At the PET-OMat-S (machine-learned potential) level, Cs1 Na1 P2 Zn2 [P$\bar{3}$m1] (remark: without LO-TO splitting) shows a highest phonon wavenumber at q = 0 (without LO–TO splitting) of 307 cm⁻¹.

At the r2SCAN level, Cd6ZnS7 [R3m] (remark: without LO-TO splitting) shows a highest phonon wavenumber at q = 0 (without LO–TO splitting) of 325 cm⁻¹.

At the r2SCAN level, Be1 S1 Te2 Zn2 [P6$_3$mc] ((11$\bar{2}$0) biaxial strain, ε = +3%) (remark: without LO-TO splitting) shows a highest phonon wavenumber at q = 0 (without LO–TO splitting) of 546 cm⁻¹.

According to LDA, Mg3BN3 [P4/mmm] (remark: without LO-TO splitting) has a highest phonon wavenumber at q = 0 (without LO–TO splitting) of 1770 cm⁻¹.

According to r2SCAN, Mg2 Se1 Te1 [R$\bar{3}$m] (+0.5% [1$\bar{1}$00] uniaxial strain) (remark: without LO-TO splitting) has a highest phonon wavenumber at q = 0 (without LO–TO splitting) of 307 cm⁻¹.

At the HSE12s level, Pb2 Pd1 [I4/mcm] (remark: without LO-TO splitting) shows a highest phonon wavenumber at q = 0 (without LO–TO splitting) of 140 cm⁻¹.

According to HSE06, Ag1 Si3 Sr1 [I4mm] ((110) biaxial strain, ε = -1.2%) (remark: without LO-TO splitting) has a highest phonon wavenumber at q = 0 (without LO–TO splitting) of 366 cm⁻¹.

According to PET-OMat-S (machine-learned potential), Ni$_2$SiO$_4$ spinel ((111) biaxial strain, ε = +1.5%) (remark: without LO-TO splitting) has a highest phonon wavenumber at q = 0 (without LO–TO splitting) of 790 cm⁻¹. Experiment gives unstrained Ni2SiO4 (Fd-3m) a highest zone-centre phonon of 848 cm⁻¹ (Raman).

At the WC level, Pd2 Ta1 [I4/mmm] (remark: without LO-TO splitting) shows a highest phonon wavenumber at q = 0 (without LO–TO splitting) of 216 cm⁻¹.

At the PBEsol level, Cu2 Ni1 Sn1 [P4/mmm] (remark: without LO-TO splitting) shows a highest phonon wavenumber at q = 0 (without LO–TO splitting) of 226 cm⁻¹.

At the MACE-MPA-0+D3(BJ) (machine-learned potential) level, Ge1 Sc2 Se6 Si1 [R3] ((0001) biaxial strain, ε = -1.5%) (remark: without LO-TO splitting) shows a highest phonon wavenumber at q = 0 (without LO–TO splitting) of 448 cm⁻¹.

According to PET-MAD-S 1.6 (machine-learned potential), HfV2Mo3 [Cmmm] (remark: without LO-TO splitting) has a highest phonon wavenumber at q = 0 (without LO–TO splitting) of 247 cm⁻¹.

According to HSE06, Ag1 Pd2 Zn1 [Fm$\bar{3}$m] (pressure: 12 GPa) (remark: without LO-TO splitting) has a highest phonon wavenumber at q = 0 (without LO–TO splitting) of 224 cm⁻¹.

According to r2SCAN, Al2 O6 Sr3 [I4/mmm] ((001) biaxial strain, ε = -0.8%) (remark: without LO-TO splitting) has a highest phonon wavenumber at q = 0 (without LO–TO splitting) of 734 cm⁻¹.

According to HSE06+D3(BJ), ZrHfSe2Te2 [P2/m] (remark: without LO-TO splitting) has a highest phonon wavenumber at q = 0 (without LO–TO splitting) of 243 cm⁻¹.

At the r2SCAN level, As2 In6 P1 Sb3 [P3m1] (remark: without LO-TO splitting) shows a highest phonon wavenumber at q = 0 (without LO–TO splitting) of 304 cm⁻¹.

At the r²SCAN+D3(BJ)-ATM level, Ag1 S1 Se1 Y1 [Cmm2] (remark: without LO-TO splitting) shows a highest phonon wavenumber at q = 0 (without LO–TO splitting) of 302 cm⁻¹.

According to r2SCAN, Mg1 Pb5 Te7 Zn1 [R3m] (in the MgCd$_5$ZnTe$_7$ lattice) (remark: without LO-TO splitting) has a highest phonon wavenumber at q = 0 (without LO–TO splitting) of 314 cm⁻¹.

According to r2SCAN, Cd1 S2 Se2 Zn3 [Amm2] (remark: without LO-TO splitting) has a highest phonon wavenumber at q = 0 (without LO–TO splitting) of 303 cm⁻¹.

According to PBEsol, Al2 In1 N5 Sc2 [I4mm] (remark: without LO-TO splitting) has a highest phonon wavenumber at q = 0 (without LO–TO splitting) of 779 cm⁻¹.

At the SevenNet-l3i5 (machine-learned potential) level, C4 Hf1 Mo1 Si2 [P3m1] ((0001) biaxial strain, ε = +2%) (remark: without LO-TO splitting) shows a highest phonon wavenumber at q = 0 (without LO–TO splitting) of 883 cm⁻¹.

According to PBEsol, Ag4 Al1 [Immm] (pressure: 10 GPa) (remark: without LO-TO splitting) has a highest phonon wavenumber at q = 0 (without LO–TO splitting) of 259 cm⁻¹.

At the PBEsol level, CaSnO3 [R-3] (-3% uniaxial strain along [11-20]) (remark: without LO-TO splitting) shows a highest phonon wavenumber at q = 0 (without LO–TO splitting) of 610 cm⁻¹.

At the r²SCAN+D3(BJ) level, F1 H3 K4 [I4/mmm] (pressure: 3 GPa) (remark: without LO-TO splitting) shows a highest phonon wavenumber at q = 0 (without LO–TO splitting) of 767 cm⁻¹.